Q: What does PBEsol give for the (010) face of Ga3AlN4 in Cm, No. 8 (4.7 Å film)?
A: The γ_surf is 2.09 J m⁻².

Task: estimate the LDA result for a freestanding sheet of MoReS4 in Pmma, No. 51 (2 layers).
Answer: N(E) within ~0.2 eV of EF 0.455 states/eV per atom

Task: estimate the LDA result for a freestanding sheet of bulk Janus 3R-MoSSe (1 layer) (remark: doubtful).
Answer: VBM depth below vacuum 5.69 eV

Task: estimate the HSE03 result for YScAl2N4 in Cmmm.
Answer: calculated band-gap energy 1.67 eV

Q: What does r2SCAN+D3(BJ) give for the (001) surface of monoclinic HfO2 in P21/c (5.2 Å film)?
A: The conduction band minimum below the vacuum level is 2.64 eV.
As measured, HfO2 (phase not stated) has an electron affinity of 2.5 eV.

Q: What does PBE+D3(BJ) give for the (001) surface of SnGeO4 in P-421m (18.3 Å film)?
A: The VBM depth below vacuum is 5.70 eV.

Task: estimate the PBE result for L12 Ag3Au.
Answer: N(E) within ~0.4 eV of EF 0.283 states/eV per atom, Drude plasma energy ħω_p averaged over directions 8.243 eV, ρ0λ averaged over transport directions 9.741 10⁻¹⁶ Ω m² and ΔE_mix vs. Fm-3m Au and Fm-3m Ag -45.92 meV per atom

Task: estimate the r2SCAN result for a neutral Mo vacancy in Nb2MoSi6 in C222 (36-atom cell).
Answer: N(E) within ~0.4 eV of EF 0.314 states/eV per atom

Task: estimate the PBEsol result for the (0001) face of SnO2 in P3_221, No. 154 (8.5 Å film).
Answer: VBM depth below vacuum 7.55 eV
Measurements on SnO2 (P42/mnm) find an ionisation energy of 7.9 eV (valence band maximum relative to vacuum).

Q: What does PBEsol give for In4Ga2P3As3 in P3m1, No. 156 (remark: doubtful)?
A: The Hill-averaged shear modulus GH is 28.04 GPa, the Hill-averaged Young's modulus is 72.95 GPa, the second-order elastic constant C11 is 101.9 GPa, the second-order elastic constant C12 is 50.17 GPa, the second-order elastic constant C13 is 32.71 GPa and the second-order elastic constant C33 is 114.0 GPa.

Q: What does rev-vdW-DF2 give for a neutral interstitial H atom in AgAl in P3m1, No. 156 (32-atom cell, Ag-rich) (remark: doubtful: it includes the strain energy of another functional's geometry)?
A: The ΔEf is 0.91 eV.

Q: What does r2SCAN give for ReFeAs in P-62m, No. 189?
A: The N(E) within ~0.4 eV of EF is 0.655 states/eV per atom, the spin polarization near the Fermi level is -6.57 % and the maximum site-projected spin moment is 1.299 Bohr magnetons.

Task: estimate the r2SCAN result for alpha-MnAs.
Answer: net spin moment 1.70 μB/atom
In the lab, it shows a saturation moment per atom of 1.7 μB (hexagonal NiAs-type, single crystal, 0 K, magnetization).

Q: What does PBE give for the (111) face of L12 MnNi3 in Pm-3m, No. 221 (6.2 Å film)?
A: The γ_surf is 2.02 J m⁻².

Task: estimate the PBEsol result for the (100) face of YRu2Si2 in I4/mmm, No. 139 (6.2 Å film).
Answer: mean nearest-neighbour distance 2.487 Å, slab thickness between the outermost nuclei 4.171 Å and shortest interatomic distance 2.310 Å

Q: What does RPBE give for PdGa5 in I4/mcm, No. 140 (remark: doubtful)?
A: The N(E) within ~0.4 eV of EF is 0.238 states/eV per atom.

Q: What does PBEsol give for the neutral C self-interstitial in TaC in P6_3mc, No. 186 (32-atom cell)?
A: The N(E) within ~0.4 eV of EF is 0.344 states/eV per atom.

Task: estimate the LDA result for a sheet of SnPt2S3Se3 in Cm (2 layers) (remark: doubtful).
Answer: conduction band minimum below the vacuum level 4.97 eV

Task: estimate the PBEsol result for the (100) face of LaRhSi3 in I4mm, No. 107 (8.5 Å film).
Answer: workfunction 4.03 eV

Q: What does PBEsol give for the (010) surface of PbSn2O3 in P21/m (3.9 Å film)?
A: The calculated band-gap energy is 1.60 eV.

Task: estimate the PBEsol result for L12 Pt3Fe in Pm-3m (remark: not the ground state).
Answer: net spin moment 1.02 μB/atom
Measurements on Pt3Fe (disordered, Fm-3m) find a saturation moment per atom of 1 μB (disordered by plastic deformation, 24.9 at.% Fe).

Q: What does LDA give for ZnCdS2 in P-4m2, No. 115?
A: The density ρ is 4.734 g/cm^3, the mean nearest-neighbour distance is 2.358 Å, the Zn–neighbour distance averaged over the 4 closest atoms is 2.315 Å and the Cd–neighbour distance averaged over the 4 closest atoms is 2.486 Å.

Q: What does r2SCAN give for 2H-SiGe?
A: The length of lattice vector a is 3.904 Å, the unit-cell edge length c is 6.452 Å, the density ρ is 3.928 g/cm^3, the mean nearest-neighbour distance is 2.396 Å and the smallest separation between two non-hydrogen atoms is 2.396 Å.

Task: estimate the LDA result for a (001)-oriented film of InP (about 14 Å thick, with Al for the outermost In).
Answer: calculated band-gap energy 0.00 eV